Compound & Symmetry & Case & Theory & Remark & Result & experimental value \\
\hline
VTeSe & - & Ta-on-vanadium substitution (Ta$_{V}$) in a sheet, 8.33% Ta doping & DFT-LDA & - & D(E) averaged from about 0.4 eV below to about 0.4 eV above E$_F$ 0.736 states/eV per atom; spin polarization P close to the Fermi level -8.05 %; total magnetic moment per cell 8.311 μB; maximum local spin moment 0.639 μB & - \\
CdGeN2 & - & (11-20) film, about 8 Å thick (on the ordered crystal's own axes) & DFT (PBEsol) & - & CBM depth below vacuum 4.94 eV & - \\
AlSc$_2$N$_3$(10$\bar{1}$0) & P$\bar{3}$m1, no. 164 & 10.7 Å thin film & DFT (PBEsol) & - & mean nearest-neighbor separation 2.022 Å; film thickness t from the outermost nuclear positions 9.404 Å; smallest interatomic separation 1.878 Å & - \\
CsCNO(100) & Pnma, no. 62 & 7.8 Å thin film & HSE06@PBE & - & CBM depth below vacuum 1.02 eV & - \\
Ge$_2$BiSbTe$_5$ & Cm, no. 8 & - & DFT (PBEsol) & - & lattice parameter along the a axis 13.46 Å; cell length b 6.052 Å; lattice constant c 9.488 Å; mass per unit volume 6.709 g/cc; mean nearest-neighbor separation 2.855 Å; lattice angle β of the conventional cell 134.5 degrees & - \\
GaTiCl$_6$ & R3, no. 146 & - & r2SCAN meta-GGA & - & maximum local spin moment 0.765 μB & - \\
Ni & - & (111) thin film, ca. 10 Å thick & DFT-LDA & - & total magnetic moment per atom 0.63 Bohr magnetons per atom & - \\
In$_4$Li$_5$ & P$\bar{3}$m1, no. 164 & Pb-on-In substitution (Pb$_{In}$) (next to 3 In and 11 Li), 1 out of 16 & vdW-DF & - & D(E) averaged from about 0.4 eV below to about 0.4 eV above E$_F$ 0.170 states/eV per atom & - \\
rhombohedral LaGaO3 & R-3c & (11-20) surface, 8.3 Å film & DFT (PBEsol) & - & VBM depth below vacuum 6.25 eV & - \\
DyNiSb & F-43m & - & r2SCAN meta-GGA & - & cell volume per atom 21.1 Å³ per atom & volume = 20.92 Å³/atom (diffraction) \\
IrCoGeSi & P21 & (100) surface, 4.6 Å film & revPBE & doubtful: it includes the strain energy of another functional's geometry & surface formation energy 1.28 J/m^2 & - \\
SiO$_2$ & P2$_1$2$_1$2$_1$, no. 19 & Ge-on-Si substitution (Ge$_{Si}$) (site 1 of 2), 1 out of 8 & HSE06@PBE & - & calculated largest spacing between adjacent energy levels near the Fermi level 7.047 eV; calculated gap between the highest occupied and lowest unoccupied levels 7.047 eV & undoped SiO2 (phase not stated): band gap = 9.0 eV (indirect) \\